We ran HSEsol on a two-dimensional structure of Sc2Ge2S5 and found that its computed band gap is 1.46 eV.
We ran PBE on cubic TaRu3 in Pm-3m and found that its density is 13.60 g/cm3, its mean nearest-neighbour (NN) spacing is 2.755 Å, its a-axis length is 3.896 Å and its average distance from the Ru site to its 12 nearest neighbors is 2.755 Å.
We ran PBE on tetragonal CuYS2 in I-42d and found that its computed minimum direct energy gap is 1.608 eV.
Measurements on CaSnS3 (orthorhombic, Pnma) find a band gap of 1.72 eV (film). When rhombohedral CaSnS3 in R3m is calculated with HSE06@PBE, the computed minimum direct energy gap is 0.971 eV.
When Ag2InGaSe4 in I-4 is calculated with r2SCAN, the compression modulus is 54 GPa.
When a sheet of TiMo3S6Se2 is calculated with PBE (remark: doubtful), the electron affinity χ is 5.75 eV.
When tetragonal RbCuTiN2 in P-4m2 is calculated with PBE, the electron effective mass is 0.42 m₀.
We ran PBE on orthorhombic Tb3Fe4Si4 in Immm and found that its formation energy is -0.54 eV atom⁻¹.
When ZrSe2 in P21/c is calculated with PBEsol, the modulus of rigidity (Hill average) is 28.12 GPa, the Hill Young's modulus EH is 70.93 GPa, the Poisson's ratio (Voigt–Reuss–Hill average) is 0.261, the longitudinal sound velocity vl (polycrystalline) is 3.784 km/s and the transverse elastic wave velocity in the polycrystal is 2.151 km/s.
We ran PBEsol on AuAg9In2 in Cmmm (+0.8% uniaxial strain along [100]) and found that its mean density of states in a window of roughly ±0.4 eV centred on EF is 0.292 states/eV per atom and its uniaxial stress (+ tensile, − compressive) is 0.914 GPa.
We ran PBE on orthorhombic SrAg2Hg in Cmcm (uniaxial strain ε = +2.4% along [001]) and found that its a-axis length is 4.795 Å, its b-axis length is 11.18 Å, its cell parameter along the c axis is 7.613 Å, its density is 8.202 g/cm3, its mean nearest-neighbour (NN) spacing is 2.997 Å and its shortest Sr–neighbor distance in the first coordination shell is 3.302 Å.
In the lab, unstrained InP (F-43m) shows a bulk modulus of 71.1 GPa. When hexagonal InP in P63mc (lattice parameters set to InAs values) is calculated with MACE-MPA-0 (machine-learned potential), the compression modulus is 39 GPa.
When trigonal Au3PdSn4 in P-3m1 is calculated with PBEsol, the mean atomic volume is 21.6 A^3/atom.
We ran PBEsol on rhombohedral NiCu2Al in R3m and found that its mean atomic volume is 11.9 A^3/atom.
When orthorhombic ordered Ta0.5Nb0.5VSi2 in Pmmm (under 4 GPa) is calculated with rSCAN, the mean density of states in a window of roughly ±0.2 eV centred on EF is 0.589 states/eV per atom.
We ran PBEsol on tetragonal SrRu2TiO6 in P4/mmm and found that its mean density of states in a window of roughly ±0.2 eV centred on EF is 0.808 states/eV per atom, its spin polarization ratio near the Fermi energy is 16.79 % and its largest on-site spin moment is 0.779 Bohr magnetons.